Compound; Space group; System; measured; Functional; Remark; Result
Sr4Hf3O10; I4/mmm; -; -; PBEsol; -; formation energy from the elements -3.40 eV per atom
PuSi2; P6/mmm; -; -; rMS-RPBEl; not the ground state; "D(E) averaged from about 0.2 eV below to about 0.2 eV above E_F 2.357 states/eV per atom; average band velocity magnitude at E_F 1.244 10⁵ m/s; spin polarization near E_F 74.11 %; largest atomic spin magnetic moment 5.114 Bohr magnetons"
Sr2LuFeO6; Fm-3m; -; -; r²SCAN50; -; calculated E_g 3.55 eV
YScCS; P63mc; -; -; LDA; -; D(E) averaged from about 0.2 eV below to about 0.2 eV above E_F 0.058 states/eV per atom
LiAlW2O8; P-3m1; -; -; rSCAN; doubtful: it includes the strain energy of another functional's geometry; formation energy from the elements -2.52 eV per atom
BaSr4SnS6; C2/m; -; -; sX-LDA; -; "energy at which optical absorption first reaches 10 per micrometre 3.299 eV; reflectivity at 589 nm 18.94 %; n at 589 nm 2.541; Im(ñ) at 589 nm 0.000; n at 193 nm 1.947; Im(ñ) at 193 nm 1.192"
TiW4; I4/m; -; -; vdW-DF-cx; -; atomic volume 15.6 A^3/atom
Re2MoSe4Te2; P3m1; -; -; r²SCAN+rVV10; -; D(E) averaged from about 0.2 eV below to about 0.2 eV above E_F 0.494 states/eV per atom
In2BiTe; P4/mmm; -; -; PBEsol; -; minimum optical phonon frequency ω_min at the Γ point (imaginary modes negative) 12.86 1/cm
beta-gallium(II) sulfide; -; sheared by +6.75% between the [11-20] and [1-100] axes; unstrained GaS (P63/mmc): band gap = 2.53 eV; TASK; -; calculated E_g 2.39 eV
NbAs; I41md; on the lattice of NbP; unstrained NbAs (Weyl semimetal phase, I41md): Debye temperature = 450 K (single crystal, calorimetric, thermal relaxation calorimetry); r²SCAN; -; "c44 100.4 GPa; Poisson's ratio (Voigt–Reuss–Hill average) 0.308; polycrystalline P-wave velocity 6.832 km s⁻¹; transverse sound velocity v_t of the polycrystalline aggregate 3.597 km s⁻¹; Debye temperature (elastic) 475.8 K"
praseodymium oxysulfide; P-3m1; +0.5% (11-20) biaxial strain; -; PBEsol; -; magnetic moment 0.80 Bohr magnetons per atom
PtS2O8; C2/m; -; -; rev-vdW-DF2; -; atomic volume 13.2 A^3/atom
YRuIn5; P4/mmm; -; -; PBEsol+DMFT; -; "highest long-lived on-site d-electron moment in the paramagnetic (PM) phase 0.090 Bohr magnetons; largest instantaneous d-shell magnetic moment 1.446 Bohr magnetons; mass enhancement factor 1.080"
YbFCl; P4/nmm; -; -; PBEsol; -; "hole effective mass m_h* harmonically averaged over directions 1.082 m0; median of the energy distribution of optical transitions 10.32 eV"
HfRhGa; Pnma; -; -; PBEsol; -; formation energy from the elements -0.79 eV per atom